{"compound": "Hf2W2N5", "space_group": "C2/m", "system": "+4.5% biaxial strain in the (001) plane", "method": "DFT-PBEsol", "electronic density of states near the Fermi level (within about 0.2 eV) [states/eV per atom]": 0.259}
{"compound": "In3PAs2", "space_group": "C2", "system": "C2 order with 56% unlike pairs", "method": "r²SCAN+D3(BJ)", "remark": "doubtful: it includes the strain energy of another functional's geometry", "total energy minus that of the C2 configuration in which 50% of pairs are unlike [meV per atom]": 0.873}
{"compound": "In₆P₅Sb", "space_group": "Cm, no. 8", "system": "uniaxially strained by -0.5% along [100]", "method": "PET-OMAD-S (machine-learned potential)", "energy difference ΔE with respect to the unstrained lattice [meV per atom]": 0.101, "uniaxial stress (tension positive) [GPa]": -0.247}
{"compound": "ordered W₀.₅Mo₀.₅SeTe", "space_group": "P6̄m2, no. 187", "system": "uniaxially strained by +2.25% along [11̄00]", "method": "revPBE", "remark": "doubtful", "harmonic average of the effective mass of holes over crystal directions [m₀]": 0.832}
{"compound": "ordered CdSe₀.₂₅Te₀.₇₅", "space_group": "Pm, no. 6", "method": "MACE-MPA-0+D3(BJ) (machine-learned potential)", "ΔHf [eV atom⁻¹]": -0.41}
{"compound": "TaNbCr₃Mn", "space_group": "R3m, no. 160", "method": "DFT-PBE", "ρ_calc [g cm⁻³]": 9.797, "avg. NN distance rNN [Å]": 2.572, "unit-cell parameter a [Å]": 4.858, "c lattice constant [Å]": 12.06, "mean Cr-site bond distance (CN = 6) [Å]": 2.436}
{"compound": "blue gold (AuIn₂)", "system": "(001) biaxial strain, ε = +0.5%", "method": "MACE-MPA-0 (machine-learned potential)", "V/N [Å³/atom]": 25.1, "measured": "unstrained AuIn2 (Fm-3m): volume 22.91 Å³/atom (diffraction)"}
{"compound": "ordered AuCl₀.₅Br₀.₅", "space_group": "P3m1, no. 156", "method": "DFT (LDA)", "V/N [Å³/atom]": 23.1}
{"compound": "Hf₃N₂O₃", "space_group": "Cmcm, no. 63", "system": "uniaxially strained by -0.75% along [100]", "method": "vdW-DF-cx", "harmonic average of the effective mass of holes over crystal directions [m₀]": 0.893}
{"compound": "AlBP₂", "space_group": "P3m1, no. 156", "method": "DFT-PBEsol", "wavenumber of the lowest-lying optical phonon at the Brillouin zone centre (negative if imaginary) [1/cm]": 59.98}
{"compound": "K₃NiCrO₄", "space_group": "Cmcm, no. 63", "method": "PBE+U", "ΔHf [eV atom⁻¹]": -1.54}
{"compound": "cubic CsSnBr₃", "system": "uniaxially strained by -1% along [110]", "method": "PET-OMat-S (machine-learned potential)", "remark": "without LO-TO splitting", "ω_max(Γ) [1/cm]": 54}